First-principles data

- KLiO [F-43m]: DFT-LDA lowest optical phonon at the zone centre (negative if imaginary) 168.4 cm⁻¹
- Ta3Nb2 [I4/mmm]: r2SCAN meta-GGA resistivity times mean free path, ρλ (along c) 4.968 10⁻¹⁶ Ω m²
- LiFeI<sub>4</sub> [I-4]: LAK (remark: not the ground state) calculated band gap 1.4 eV
- chalcopyrite magnesium silicon nitride, +3% strain applied along the [110] axis: HSE06 hybrid DFT calculated band gap 4.9 eV; vs observed: unstrained MgSiN2 (wurtzite-type superstructure, orthorhombic, Pna21): band gap 5.6 eV (powder, X-ray absorption and emission spectroscopy)
- AsOCl (arsenic oxychloride) [P4/nmm]: SCAN+rVV10 volume 16 Å³/atom
- Si3Ge3N8 [R-3m], on the lattice of Zr3Si3N8: DFT (PBEsol) calculated smallest direct gap 0.912 eV
- Pb<sub>2</sub>ZnSSe<sub>2</sub> [Imm2]: r2SCAN+SOC formation energy -0.6 eV/atom
- AgAuCuVTe<sub>4</sub> [P222]: HISS bulk modulus 24 GPa
- CsRbTe [P4/nmm], under biaxial strain of -1.5% in the (001) plane: WC calculated smallest direct gap 1.929 eV
- HfTa2Mo [P4/mmm]: DFT (PBEsol) resistivity times mean free path, ρλ (mean over directions) 5.975 10⁻¹⁶ Ω m², resistivity times mean free path, ρλ (in the basal plane) 4.984 10⁻¹⁶ Ω m², resistivity times mean free path, ρλ (along c) 9.925 10⁻¹⁶ Ω m², Poisson's ratio (Hill average) 0.394, longitudinal speed of sound in a polycrystal 3.973 km/s, transverse speed of sound in a polycrystal 1.663 km/s
- ordered Sn<sub>0.25</sub>Si<sub>0.75</sub> [C2/m]: r2SCAN meta-GGA formation energy 0.1 eV/atom
- ordered In<sub>0.75</sub>Ga<sub>0.25</sub>Sb<sub>0.25</sub>As<sub>0.75</sub> [Amm2], under biaxial strain of +3.6% in the (100) plane: SevenNet-0 (machine-learned potential) energy relative to the unstrained cell 16.48 meV/atom, mean in-plane stress, positive in tension 2.408 GPa
- CsKCd<sub>2</sub>OSe<sub>2</sub> [Cm]: DFT (PBEsol) formation energy -1.0 eV/atom
- Sc<sub>2</sub>HfGa<sub>5</sub> [I4mm]: HSE06 hybrid DFT (remark: doubtful: it includes the strain energy of another functional's geometry) formation energy -0.6 eV/atom
- MgAlGaSnAs<sub>4</sub> [I-4]: r2SCAN+D3(BJ) formation energy -0.4 eV/atom
- Co<sub>3</sub>Si [P6<sub>3</sub>/mmc], -1.2% strain applied along the [0001] axis: r2SCAN meta-GGA lattice constant a 4.906 Å, lattice constant c 3.862 Å, density 8.452 g/cm³, mean distance to the nearest neighbour 2.395 Å, shortest distance from Co to its first shell of neighbours 2.394 Å, longest distance from Co to its first shell of neighbours 2.454 Å; vs observed: unstrained Co3Si (P63/mmc): a = 4.98, c = 4.07 Å (powder)
- CdTe5 [P2/m]: MS1 formation energy -0.1 eV/atom
- Rb2AuCl [Fm-3m]: DFT (PBEsol) elastic constant C44 7.02 GPa, Poisson's ratio (Hill average) 0.272, longitudinal speed of sound in a polycrystal 2.343 km/s, transverse speed of sound in a polycrystal 1.311 km/s, elastic Debye temperature 137.3 K
- Ag<sub>2</sub>Cu<sub>2</sub>TiTe<sub>4</sub> [I-42m], +1.5% (001) biaxial strain, out-of-plane dimension fixed: HSE06 hybrid DFT calculated band gap 1.7 eV
- Si<sub>2</sub>N<sub>2</sub>O (disilicon dinitride oxide) [Cmc2<sub>1</sub>], under biaxial strain of +0.8% in the (100) plane: GW (G0W0@PBEsol) calculated band gap 7.0 eV
- BiGeSbSe<sub>4</sub> [R3m]: rVV10 volume 28 Å³/atom
- ordered Sc<sub>0.5</sub>In<sub>0.5</sub>N [P-4m2], +0.75% strain applied along the [001] axis: r2SCAN meta-GGA calculated smallest direct gap 2.253 eV
- PtCuAl<sub>2</sub> [Cmme]: MS1 density of states within about 0.2 eV of the Fermi level 0.205 states/eV per atom
- PbTi<sub>2</sub>O<sub>5</sub> [Pmmn]: AM05+U calculated band gap 3.0 eV
- Al<sub>3</sub>As<sub>2</sub>P [Imm2]: DFT (PBEsol) density 3.293 g/cm³, mean distance to the nearest neighbour 2.400 Å, lattice constant a 3.966 Å, lattice constant b 11.89 Å, lattice constant c 5.600 Å, mean distance from the P site to its 4 nearest neighbours 2.380 Å
- Li<sub>2</sub>PbGeSe<sub>2</sub>S<sub>2</sub> [Fmm2]: r2SCAN meta-GGA calculated band gap 2.3 eV
- BaBi2ZrO6 [R-3]: MACE-MPA-0 (machine-learned potential) formation energy -2.3 eV/atom
- ordered In<sub>0.5</sub>Al<sub>0.5</sub>P<sub>0.5</sub>As<sub>0.5</sub> [P3m1]: DFT (PBEsol) calculated band gap 1.2 eV
- alpha-zinc pyrovanadate: r2SCAN meta-GGA lattice constant a 7.470 Å, lattice constant b 8.262 Å, lattice constant c 10.10 Å, density 3.950 g/cm³, mean distance to the nearest neighbour 1.741 Å, β of the conventional cell 111.6 °; vs observed: a = 7.434, b = 8.325, c = 10.095 Å (powder X-ray diffraction, on the paper's own axes)
- Y<sub>3</sub>GaO [Pm-3m]: HSE06 hybrid DFT (remark: without LO-TO splitting) highest zone-center phonon frequency 431 cm-1
- TiW<sub>5</sub>Sb<sub>2</sub> [P-4m2]: r2SCAN+SOC density of states within about 0.2 eV of the Fermi level 0.508 states/eV per atom
- Li<sub>3</sub>SbTe<sub>4</sub> [I-42m]: r2SCAN meta-GGA (remark: doubtful) static dielectric constant 9